Calculated properties

Crystal	Space group	System	experiment	Functional	Remark	Result
cubic barium fluoride	Fm3̄m	started as C2/m	shear modulus 25.5 GPa (fluorite, 298 K, Hill average, pulse superposition), Young's modulus 65.8 GPa, C11 89.2 GPa, C12 40 GPa (single crystal, 300 K, adiabatic), C44 24.9 GPa (fluorite, single crystal)	r²SCAN	-	Hill-averaged shear modulus G_H 25.80 GPa; Young's modulus E in the Hill approximation 67.97 GPa; C11 95.12 GPa; C12 45.52 GPa; C44 26.48 GPa
Cl₂H₅N	Imm2	at 4 GPa	-	rVV10	-	volume per atom 11.7 Å3/atom
HfPtS₆Zr	Cm	-	-	vdW-DF-cx	doubtful: it includes the strain energy of another functional's geometry	ΔE_f -1.25 eV atom⁻¹
β-tellurium trioxide	-	-3% biaxial strain in the (11-20) plane	-	r²SCAN	-	static dielectric constant κ 12.2
Nb₂TaTi	F4̄3m	-	-	BEEF-vdW	without LO-TO splitting	maximum zone-center phonon frequency (no LO-TO splitting) 207 cm^-1
As₂Ba₃Sb₂SrZn₂	Pm	-	-	LDA	-	ΔE_f -0.89 eV atom⁻¹
AuHfNbTa	F4̄3m	-	-	HSE	-	ΔE_f -0.04 eV atom⁻¹
CuLaSe₂	C2/m	-	-	HSE	-	calculated E_g 2.26 eV
Bi₂Ti₄O₁₁ (bismuth tetratitanate)	C2/m	-	Bi2Ti4O11 (monoclinic, C2/c): optical gap 3.24 eV (powder, UV-Vis diffuse reflectance)	r²SCAN	-	calculated E_g 2.51 eV
BaCCsFO₃	P6̄m2	on the lattice of CsSrCO3F	-	r²SCAN	-	calculated E_g 5.13 eV
AlInNi₂Pt₂Ti₂	P4̄m2	-0.5% uniaxial strain along [001]	-	r²SCAN	-	volume per atom 14.7 Å3/atom
MnCu4In	F-43m	+3% uniaxial strain along [110]	-	r2SCAN+rVV10	-	volume per atom 13.7 Å3/atom